{"formula": "orthorhombic C3H3BrO2", "sg": "Cmc21, orthorhombic", "xc": "DD-r²SCANH", "calculated direct gap E_g,dir [eV]": 5.861, "median energy of optical transitions [eV]": 12.46}
{"formula": "rhombohedral CaBi2NbO6", "sg": "R3, rhombohedral", "xc": "vdW-DF2", "mean density of states in a window of roughly ±0.2 eV centred on E_F [states/eV per atom]": 0.232}
{"formula": "rhombohedral Sn3TeSe5", "sg": "R3, rhombohedral", "xc": "r²SCAN-L", "m_e* [m₀]": 0.32}
{"formula": "trigonal Fe3PtNi2", "sg": "P3m1, trigonal", "xc": "HISS", "calculated band gap E_g [eV]": 0.00}
{"formula": "In2Ga2S3Te", "sg": "Pm", "xc": "HSE06", "remark": "doubtful: it includes the strain energy of another functional's geometry", "ΔE_f [eV/atom]": -0.52}
{"formula": "cubic MgGa3", "sg": "Pm-3m, cubic", "xc": "PBEsol", "remark": "without LO-TO splitting", "highest-frequency Γ mode without LO–TO splitting [cm^-1]": 225}
{"formula": "monoclinic NbTa4PtAl2", "sg": "Pm, monoclinic", "case": "at the lattice parameters of NbMo4PtAl2", "xc": "HSE06", "calculated band gap E_g [eV]": 0.00}
{"formula": "tetragonal ScGeTaO6", "sg": "P42nm, tetragonal", "xc": "OFR2", "directional harmonic mean hole mass ⟨1/m_h*⟩⁻¹ [m₀]": 1.933}
{"formula": "CrCl3", "sg": "Pm-3m", "xc": "LDA", "remark": "not the ground state", "net magnetic moment μ [μB/atom]": 0.75, "experiment": "CrCl3 (rhombohedral low-temperature phase, R-3): saturation moment per atom = 0.75 μB (in a saturating field, 2 K, magnetization)"}
{"formula": "monoclinic PtTi", "sg": "C2/m, monoclinic", "xc": "LDA (VWN)", "mean density of states in a window of roughly ±0.4 eV centred on E_F [states/eV per atom]": 1.046}
{"formula": "monoclinic RhZn13", "sg": "C2/m, monoclinic", "xc": "TASK", "mean density of states in a window of roughly ±0.4 eV centred on E_F [states/eV per atom]": 0.176}
{"formula": "rhombohedral Mn2O3 (manganese(III) oxide)", "sg": "R-3, rhombohedral", "case": "-3% isotropic strain within the (0001) plane", "xc": "r2SCAN", "unit cell dimension a [Å]": 10.05, "unit-cell edge length c [Å]": 26.30, "mass density [g/cm3]": 5.464, "average nearest-neighbour interatomic distance [Å]": 1.921, "shortest center-to-vertex distance in the Mn coordination polyhedron [Å]": 1.879, "maximum distance from Mn to its first-shell neighbors [Å]": 2.683, "experiment": "unstrained Mn2O3 (Ia-3): density = 4.82 g/cm³ (specific gravity); unstrained Mn2O3 (R-3): a = 10.304, c = 25.769 Å (diffraction)"}